{"formula": "Pb2(VO)3(SeO3)5", "sg": "Pnma, No. 62", "xc": "DFT-HSE06", "remark": "in its own antiferromagnetic order", "net magnetic moment [μB/atom]": 0.0}
{"formula": "Mn3Sn", "sg": "P63/mmc, No. 194", "xc": "optB88-vdW", "remark": "in its own antiferromagnetic order", "net magnetic moment [μB/atom]": 0.0}
{"formula": "SmCrO3", "sg": "Pnma, No. 62", "xc": "optB86b-vdW", "remark": "in its own antiferromagnetic order; 4f moments left out", "net magnetic moment [μB/atom]": 0.0}
{"formula": "Heusler Co2TiAl", "sg": "Fm-3m", "xc": "vdW-DF3-opt2", "net magnetic moment [μB/atom]": 0.2, "observed": "saturation moment per atom = 0.1875 μB (5 K, SQUID magnetometry)"}
{"formula": "CrF2", "sg": "P21/c", "xc": "RPBE", "remark": "in its own antiferromagnetic order", "net magnetic moment [μB/atom]": 0.0}
{"formula": "Na7Co2O6", "sg": "C2/c, No. 15", "xc": "optB88-vdW", "remark": "in its own antiferromagnetic order", "net magnetic moment [μB/atom]": 0.0}
{"formula": "Magnéli phase Ti4O7", "xc": "PBE0", "net magnetic moment [μB/atom]": 0.1}
{"formula": "lacunar spinel GaV4Se8", "sg": "F-43m, No. 216", "xc": "DFT-HSE06", "net magnetic moment [μB/atom]": 0.5, "observed": "GaV4Se8 (rhombohedral lacunar spinel, R3m): saturation moment per atom = 0.06462 μB (single crystal, in a saturating field, SQUID magnetometry)"}
{"formula": "L21 Co2MnGe", "xc": "AM05", "net magnetic moment [μB/atom]": 1.2, "observed": "saturation moment per atom = 1.28 μB"}
{"formula": "Mn2SiO4", "sg": "Pnma", "xc": "r²SCAN+D4", "remark": "in its own antiferromagnetic order", "net magnetic moment [μB/atom]": 0.0}
{"formula": "NbSe3", "sg": "P21/m, No. 11", "xc": "DFT-PBE", "net magnetic moment [μB/atom]": 0.0}
{"formula": "PbTaSe2", "sg": "P-6m2, No. 187", "xc": "BEEF-vdW", "net magnetic moment [μB/atom]": 0.0}